Simulation summary

r²SCAN ΔSCF on r²SCAN+rVV10 geometries gives a C atom (bonded to H, 2 C and Ru, and to 3 Ru of the surface) of intact adsorbed Ru(EtCp)2 on bare Ru(0001) surface (areal coverage of 0.99 per square nanometer) (remark: not checked against measurements; at best metastable, as a reacted form is lower) an EB(C 1s) + Φ(adsorbate-free surface) − EB(C 1s of C bonded to H, 2 C and Ru in gaseous Ru(EtCp)2, heavy neighbors at 1.43, 1.43 and 2.18 Å) of 0.81 eV, an initial-state part of the C 1s shift (relative to C bonded to H, 2 C and Ru in gaseous Ru(EtCp)2, 1.43, 1.43 and 2.18 Å from its heavy neighbours, after adding the adsorbate-free surface's work function) of 3.26 eV and a final-state (screening) part of the C 1s shift (relative to C bonded to H, 2 C and Ru in gaseous Ru(EtCp)2, 1.43, 1.43 and 2.18 Å from its heavy neighbours, after adding the adsorbate-free surface's work function) of -2.45 eV.

r²SCAN predicts that an O atom (bonded to 1 In, 1 Ga and 1 Zn; 3.47 Å from the defect) at an O vacancy holding one H (charge -1; as H on metal; the missing O was bonded to 2 Ga and 2 Zn; nearest metals Ga at 1.8 Å, Zn at 2.5 Å, Ga at 2.9 Å, In at 3.3 Å and Zn at 3.5 Å) in amorphous InGaZnO4 of low density (5.24 g/cm³) (remark: such values missed their lab check; a learned potential made the glass; it may ionize in a larger cell; metals trap two of the electrons, and in HSE06 such forms are almost never as stable as charge +1; includes a lasting rearrangement of the glass) has a C_Q (e²qQ/h) of ¹⁷O of 4.59 MHz and an EFG asymmetry parameter η of 0.65.

B2GP-PLYP-D3(BJ)//ωB97X-D3(BJ) predicts that gaseous Sb(SiMe3)3 (name: tris(trimethylsilyl)antimony) (remark: not checked against measurements; the ion is at best metastable) has an adiabatic electron affinity (EA_a) of -0.47 eV and a vertical electron detachment energy of the anion of 0.94 eV.

RPBE-D3//r²SCAN+rVV10 gives HF on fluorinated bixbyite In2O3(111) (3.4 bridging F/nm²) (coverage 0.56 per nm², reacted: split into F (on In) and H (on O), 1 F-H bond opened) (remark: not checked against measurements; other products may be lower) a reactive adsorption energy relative to the gas-phase molecule (negative = exothermic) of -0.69 eV.

r²SCAN gives an O atom (bonded to 1 In and 3 Zn; 3.65 Å from the defect) at interstitial H (charge -1; as a hydroxyl; nearest metals Zn at 2.3 Å, Zn at 2.3 Å, Zn at 2.4 Å, Zn at 2.5 Å and Zn at 2.7 Å) in amorphous In-Zn-O with In:Zn = 1:3 (remark: not checked against measurements; a learned potential made the glass; it may ionize in a larger cell; metals trap two of the electrons, and in HSE06 such forms are almost never as stable as charge +1; includes a lasting rearrangement of the glass; without the cell's charged background, about 0.2 eV higher per unit of positive charge; with the core hole its sign may differ) an initial-state O 1s core-level binding energy shift relative to the O average in the defect-free film of 0.27 eV and an initial-state oxygen 1s core-electron binding energy minus that of the same atom without the defect of 0.08 eV.

r²SCAN+rVV10 predicts that the reaction Ru(tmm)(CO)3 → Ru(tmm)(CO)2* + CO (Ru(tmm)(CO)3 = tricarbonyl(trimethylenemethane)ruthenium) at a full inhibitor layer of HCOOH (bound by HCOOH + OH* → CHO2* + H2O; 4.1 per nm²), less one molecule per cell, on amorphous SiO2 with 4.1 OH/nm² (1.45 nm² periodic slab model) (remark: one patch of a glass that a learned potential made; the slab has a lower form) has a Ru–O distance between the reacting atoms in the transition state of 2.75 Å and a Ru–C distance between the reacting atoms in the transition state of 2.95 Å.

r²SCAN gives an O atom (bonded to 4 In; 3.52 Å from the defect) at an O vacancy holding two H (charge +2; as one H on metal and a hydroxyl; the missing O was bonded to 2 In and 2 Zn; nearest metals Zn at 1.8 Å, In at 2.1 Å, In at 2.4 Å, Zn at 3.0 Å and Ga at 3.4 Å) in amorphous In-Ga-Zn oxide (In:Ga:Zn = 1:1:2) (remark: not checked against measurements; a learned potential made the glass; without the cell's charged background, about 0.2 eV higher per unit of positive charge; with the core hole its sign may differ) an initial-state O 1s core-level binding energy shift relative to the O average in the defect-free film of 0.18 eV and an initial-state oxygen 1s core-electron binding energy minus that of the same atom without the defect of 0.05 eV.

LAK on r²SCAN geometries gives an O atom (bonded to 1 Ga and 2 Zn; to 2 In, 1 Ga and 1 Zn without the defect; 2.79 Å from the defect) at an O vacancy (charge +2; the missing O was bonded to 1 In, 1 Ga and 1 Zn; nearest metals Zn at 2.4 Å, Ga at 2.7 Å, In at 2.8 Å, Zn at 3.2 Å and Zn at 3.3 Å) in amorphous multicomponent oxide with In, Ga and Zn cations in a mole ratio of 5:1:6 (remark: such values missed their lab check; a learned potential made the glass) a C_Q (e²qQ/h) of ¹⁷O of 3.80 MHz.

binary-encounter-Bethe (BEB) theory on Hartree-Fock orbitals with an ωB97M-V threshold gives gaseous AlMe2(NCO) (name: (isocyanato)dimethylaluminium) (remark: not checked against measurements) a total electron impact ionisation cross-section at 12 eV of 0.258 Å², a total electron impact ionisation cross-section at 15 eV of 1.19 Å², a total electron impact ionisation cross-section at 20 eV of 3.90 Å², a total electron impact ionisation cross-section at 30 eV of 8.07 Å², a total electron impact ionisation cross-section at 50 eV of 11.6 Å² and a total electron impact ionisation cross-section at 70 eV of 12.5 Å².

HSE06 gives Sn on Si's site next to a vacancy of Si in diamond cubic Si (space group Fd-3m) (net spin 2 μB at charge 0 and 1 μB at charge -1) (remark: it has rearranged away from the named sites; the spin is unsure; such values missed their lab check) a 0 K emission peak width (FWHM) for capture of a CBM electron by the 0 charge state of 0.08 eV and a photoluminescence linewidth at 0 K for recombination of a valence-band hole with the defect in charge state -1 of 0.08 eV.

r²SCAN molecular dynamics gives one impact of a neutral 25 eV H atom on pristine Cu(111) (incident perpendicular to a 0 K slab, targeted 0.1 Å from the uppermost Cu atom, undeflected path passing 0.10 Å from a top Cu atom and 1.36 Å from one 2.1 Å below the top, depths positive below and negative above the uppermost host atom) (remark: the pseudopotentials make the closest collision's repulsion too high; one trajectory, not a mean; leaves out the loss to the electrons, which may be larger) an instantaneous separation r between the projectile and its nearest neighbour at 5.3 fs of 1.75 Å and an instantaneous separation r between the projectile and its nearest neighbour at 6.2 fs of 2.40 Å.

transition-state theory on r²SCAN+rVV10 gives the reaction HfCp(NMe2)3 → Hf(C5H5)(NMe2)2* + NMe2* (HfCp(NMe2)3 = (cyclopentadienyl)tris(dimethylamido)hafnium) on pristine Mo(110) (1.12 nm² periodic slab, gas held at 10 Pa) (remark: this method missed its lab check on sticking probabilities; crowded by its periodic images; with estimated vibrations) a log10 of the attempt frequency for reaction from the adsorbed state in s⁻¹ at 250 °C of 12.9 and a log10 of the first-order rate constant for reaction of the adsorbed species, in s⁻¹, at 250 °C of 8.2.

PBE0-D3(BJ)//ωB97X-D3(BJ) predicts that the gas-phase dissociative electron attachment e⁻ + TaH2F2 → TaHF2⁻ + H (remark: not checked against measurements) has a thermodynamic threshold energy at 0 K of 2.19 eV.

PBE0-D3(BJ)//ωB97X-D3(BJ) predicts that the gas-phase ion-pair process e⁻ + ZrCl(OH)2 → ZrCl(OH)⁺ + OH⁻ + e⁻ (remark: not checked against measurements) has a thermodynamic threshold energy at 0 K of 10.65 eV.

RPBE//r²SCAN+rVV10 predicts that the reaction Al* + CF3COOH(g) → Al(CF3COO)* + H* (on O) at a top Al atom (originally bonded to 3 O) on clean (0001) facet of α-Al2O3 (in-plane supercell area: 1.37 nm2) (remark: not checked against measurements) has an energy change on ligand uptake of -1.42 eV.

RPBE//rev-vdW-DF2 gives O2 adsorbed on Rh(111) precovered with 1.9 (EtCp) per nm² (1.57 nm² cell) (remark: the same calculation in rev-vdW-DF2 missed its lab check on clean surfaces) an adsorbate binding energy (negative = attractive) of -1.03 eV.

HSE06 predicts that Ba at the Sn position (BaSn) in alpha-OSn (remark: this method missed its lab check) has a single stable charge state of the dopant of 0.00 e.

r²SCAN+rVV10 gives β-Si3N4(0001) with 6.0 NH2 and 6.0 NH per nm², after replacing 4.0 NH2 per nm² by Br (in-plane supercell area: 1.50 nm2) a ⟨q_Bader⟩, added Br, CN_Si = 1 of -0.74 e and a mean Br-Si bond length for added Br bonded to 1 Si of 2.260 Å.

r²SCAN+rVV10 predicts that the rutile phase of GeO2 (P42/mnm phase, no external stress) (remark: not checked against measurements) has a normalized projection of the VBM onto O atoms of 1, a Ge character of the CBM of 0.64 and an O character of the CBM of 0.36.

scalar-relativistic Hartree-Fock gives the V + Ag system (two neutral atoms in free space) (lowest-energy state found, with respect to the isolated atoms) (remark: not checked against measurements) an interaction energy at a separation of 0.6 Å of 1011.2 eV, an interaction energy at a separation of 0.7 Å of 563.9 eV, an interaction energy at a separation of 0.8 Å of 330.1 eV, an interaction energy at a separation of 0.9 Å of 202.9 eV, an interaction energy at a separation of 1 Å of 129.2 eV and an interaction energy at a separation of 1.1 Å of 84.29 eV.

DLPNO-CCSD(T)/CBS//B3LYP-D4 plus ωB97M-V/SMD solvation predicts that Si–Si bond scission by HF2⁻ in water for the silicon model cluster SiH(SiH3)2–SiH3 (3 additional explicit water molecules, 1 M etchant, associative mechanism) (remark: this method missed its lab check) has a Gibbs free energy barrier at 25 °C (largest rise from the reactants or any preceding minimum) of 122.7 kJ/mol and a base-10 logarithm of the per-bond Eyring rate in s⁻¹ at 25 °C and an etchant concentration of 1 mol L⁻¹ of -8.7.

r²SCAN predicts that CaPdAl (space group Pbcm) (axes c < a < b) has a unit cell dimension a of 5.709 Å, a b-axis lattice constant of 7.866 Å and a unit-cell edge length c of 5.574 Å. Experimentally, it has a = 5.75, b = 7.792, c = 5.62 Å (X-ray diffraction, on the paper's own axes).

r²SCAN ΔSCF predicts that an In antisite on the As site (InAs) in CuAu-I ordered In0.5Ga0.5As (space group #115) (In and Ga in alternate (001) planes (the real alloy is mostly random), charge 0, atom: In with 2 Ga at 2.53 Å and 2 In at 2.86 Å, part of the defect) (remark: such values missed their lab check, which had only other elements; one k-point can split like atoms by about 0.3 eV) has an In 3d initial-state CLS vs. defect-free bulk of -0.18 eV.

HSE06 on r²SCAN+rVV10 geometries predicts that Zn-Ti codoped zincblende AlN with 12.5% and 12.5% of the cations replaced, respectively (fully relaxed, single Al36Zn6Ti6N48 SQS) (remark: not checked against measurements) has an energy relative to the wurtzite phase of 18.1 meV per formula unit.

HSE06 on r²SCAN geometries predicts that a Zn atom (bonded to 4 O; 3.66 Å from the defect) at an O vacancy holding one H (charge -1; as H on metal; the missing O was bonded to 1 In and 2 Zn; nearest metals Zn at 1.9 Å, Zn at 2.2 Å, In at 2.4 Å, In at 2.8 Å and Zn at 3.1 Å) in amorphous multicomponent oxide with In, Ga and Zn cations in a mole ratio of 2:1:3 (remark: such values missed their lab check; a learned potential made the glass; it may ionize in a larger cell; metals trap two of the electrons, and in HSE06 such forms are almost never as stable as charge +1) has a C_Q(⁶⁷Zn) of 28.7 MHz.

scalar-relativistic ωB97M-V gives the P + Xe system (two neutral atoms in free space) (lowest-energy state found, with respect to the isolated atoms) (remark: not checked against measurements) an interaction energy at a separation of 1.2 Å of 77.17 eV, an interaction energy at a separation of 1.3 Å of 53.63 eV, an interaction energy at a separation of 1.4 Å of 36.90 eV, an interaction energy at a separation of 1.5 Å of 25.20 eV, an interaction energy at a separation of 1.6 Å of 17.16 eV and an interaction energy at a separation of 1.8 Å of 7.995 eV.

ωB97X-D3(BJ) predicts that gaseous Co(SiH3)(CO)3⁺ (doublet, cation of: tricarbonyl(silyl)cobalt) has a d(Co–Si) of 2.392 Å, a length of the shortest bond between central Co and ligand C of 1.852 Å, a longest center-to-ligand Co–C distance of 1.942 Å, a smallest C–Co–C bond angle of 99 deg, a largest ∠C–Co–C of 161 deg and a min ∠C-Co-Si of 80 deg.

HSEsol predicts that Na on Ga's site in beta-Ga2O3 (space group C2/m) (in its lowest form at each charge) (remark: the supercell may bias an open shell's anisotropy; not checked against measurements) has a dE_f/dε_∥ ((001) biaxial strain, tension positive, charge state -1, EF = E_VBM) of -151 meV/% and a strain derivative of the defect formation energy under uniaxial tension along [100], charge state -1, Fermi level at the VBM of -33 meV/%.

r²SCAN-D4//ωB97X-D3(BJ) predicts that the electron-induced ion-pair dissociation of gaseous Sn(GeH3)Cl3 into GeH3⁺ and SnCl3⁻ (remark: not checked against measurements) has a thermodynamic threshold energy at 0 K of 6.65 eV.

optB86b-vdW gives single-layer ZrS2 stacked on polar single-layer Ga2Se3 with the α-In2Se3 structure (1×1 ZrS2 on the octahedral side of a 1×1 polar layer, the latter strained to match with its dipole pointing away from the interface) (remark: not checked against measurements) a VBM relative to the vacuum level above of -5.860 eV and a CBM energy referenced to the top-surface vacuum level of -5.491 eV.

LAK predicts that hexagonal AuInLa (space group #189) (r2SCAN-relaxed structure) has a G/A (ballistic) across (0001) of 0.366 ×10¹⁵ S/m², a G/A (ballistic) across (10-10) of 0.186 ×10¹⁵ S/m², a G/A (ballistic) across (11-20) of 0.185 ×10¹⁵ S/m² and a G/A (ballistic) across (10-11) of 0.335 ×10¹⁵ S/m².

r²SCAN+rVV10 predicts that Si(nPr)Cl3 adsorbed on hydroxylated anatase TiO2(001), with 4.7 terminal OH per nm² (associative (non-dissociative) adsorption at 0.78 nm⁻²) (remark: the real surface's reconstruction is left out) has an E_def,surf of 2.25 eV, an adsorbate contribution to the deformation energy of 2.94 eV, a ΔE_int of the deformed adsorbate and slab of -6.01 eV and a non-local dispersion part of the adsorption energy of -0.66 eV.